DFT results

Compound & Space group & Case & Functional & Result & measured \\
\hline
MnIBr & P222$_{1}$ & - & r2SCAN+rVV10 & density 4.20 g/cm³; energy above competing phases 64 meV/atom; cohesive energy 3.08 eV/atom & - \\
α-lithium gallate & - & - & DD-r2SCANH with spin-orbit coupling & excess of the least direct gap over the band gap by DD-r2SCANH 0.21 eV & - \\
1:1:1 Cl/F/H-terminated diamond (111) surface (ε = +1.5%) & - & - & our DFT code (r2SCAN) & ionisation potential 6.23 eV; electron affinity 1.96 eV & - \\
W$_{2}$Os$_{2}$Pt & Cmcm & - & r²SCAN & calculated band gap 0.00 eV & - \\
K$_{2}$NaP & P6$_{3}$/mmc & - & r2SCAN+rVV10 & volume 29.6 Å³ per atom & - \\
monoclinic InGaO$_{3}$ & - & - & HSE & calculated band gap 3.51 eV & band gap = 3.3 eV (β-Ga2O3 type, approximate) \\
Sc$_{4}$O$_{4}$SeS & P2/m & - & r²SCAN & electronic permittivity by r2SCAN 6.14 & - \\
Ruddlesden–Popper Sr$_{3}$Ti$_{2}$O$_{7}$ & I4/mmm & - & r²SCAN & hole self-trapping energy 0.46 eV; depth of the self-trapped hole's level 1.47 eV & - \\
scheelite-type silver periodate & - & - & HSE & calculated least direct gap 1.79 eV & - \\
WIr$_{2}$ & C2/c & - & r²SCAN & formation energy -0.24 eV per atom & - \\
Al-doped 4H-SiC (N_Al = 10^20.5 cm⁻³, T$_{growth}$ = 1750 °C, anion share = 0.8) & - & - & VASP (PBEsol) & log10 of the holes per cm³ 20.50; log10 of the solubility per cm³ 20.26; supersaturation 0.217 eV & - \\
ilmenite AgSbO3 & R-3 & - & HSE & calculated least direct gap 1.85 eV & AgSbO3 (Fd-3m): band gap = 2.3 eV (powder, spectroscopic ellipsometry) \\
defect chalcopyrite zinc gallium selenide & I$\bar{4}$ & (100)-oriented surface & HSE06, with the vacuum from r2SCAN+rVV10 & ionisation energy by HSE06 6.96 eV; electron affinity by HSE06 4.38 eV & - \\
Rb3WO4F & P63mc & - & r²SCAN & volume 20.9 Å³ per atom & - \\
AgInS2 & Pna21 & - & r²SCAN & electronic permittivity by r2SCAN 6.44 & - \\
GaAs, doped with 10^20.46 cm⁻³ Zn, grown at 900 °C with anion share 0.72 & - & - & VASP (PBEsol) & log10 of the holes per cm³ 20.46; log10 of the solubility per cm³ 20.86; supersaturation -0.282 eV & - \\
Bi$_{2}$MgTiO$_{6}$ (bismuth magnesium titanate) & P2$_{1}$/c & - & r²SCAN & density 8.08 g/cm³; energy above competing phases 33 meV/atom; cohesive energy 5.03 eV/atom & - \\
LaThPbSb & P4/nmm & - & r²SCAN & density 8.40 g/cm³; energy above competing phases 4 meV/atom; cohesive energy 4.82 eV/atom; states at Fermi level 0.18 per eV per atom & - \\
three-coordinated fluorine in 2.1-nm-thick HfO$_{2}$ on top of 1.45-nm-thick SiO$_{2}$ with a dipole potential step of +0.25 V & - & - & VASP (PBEsol, Makov-Payne) & binding energy 0.000 eV; log10 of the threshold drift in mV -0.657; log10 of the gate leakage in A/cm² -4.03; log10 of the telegraph noise in µV 1.92 & - \\
CsRh$_{2}$Pb$_{6}$ & P4/mbm & - & GGA-PBE & density 9.29 g/cm³; energy above competing phases 20 meV/atom; cohesive energy 3.42 eV/atom; states at Fermi level 0.59 per eV per atom & - \\
Pt2Br3Cl & P21 & - & r²SCAN & calculated band gap 1.69 eV & - \\
CsAlSe$_{2}$ & C2/c & neutral Al vacancy (V$_{\mathrm{Al}}$), Al-rich & r²SCAN & formation energy 4.96 eV & - \\
Ba$_{3}$PbO & Imma & no spin & GGA-PBE & volume 33.6 Å³ per atom & Ba3PbO (Pm-3m): volume = 32.54 Å³/atom (diffraction) \\
Zr$_{2}$MoRh & Fm$\bar{3}$m & (331)-oriented surface & r2SCAN+rVV10 & surface energy 2.62 J/m² & - \\